DFT results

1. Pd3FePt4 [P4/mmm]: LDA E_f -0.09 eV atom⁻¹
2. ferberite (FeWO4) [P2/c]: MVS reflectance R at λ = 589 nm 11.01 %, index of refraction at 589 nm 1.965, imaginary refractive index (589 nm) 0.203, index of refraction at 193 nm 1.801, imaginary refractive index (193 nm) 1.258 [experimental value: refractive index 2.4 (ferberite, at 671 nm)]
3. YCrCo6 [P4/mmm]: LDA density of states within about 0.2 eV of the Fermi energy 1.234 states/eV per atom, spin polarisation in the vicinity of the Fermi level -5.54 %, maximum local spin moment 0.225 μ_B
4. Ti4TaC5 [I4/m]: revTPSS theoretical VBM–CBM gap 0.00 eV
5. Co2AgCu [R-3m], spins 90° spiral: PBEsol (remark: doubtful) energy referenced to the solution from a parallel initial spin alignment 170.2 meV per Co atom
6. VPt3 [P6_3/mmc], FM state: r²SCAN+rVV10 volume 14.6 A^3/atom [experimental value: VPt3 (Pm-3m): volume 14.49 Å³/atom (diffraction)]
7. CoNiS3 [R-3]: optB88-vdW volume 14.7 A^3/atom
8. VCo4Ga3 [Cmcm], at 10 GPa: PBEsol net magnetic moment μ 0.25 Bohr magnetons per atom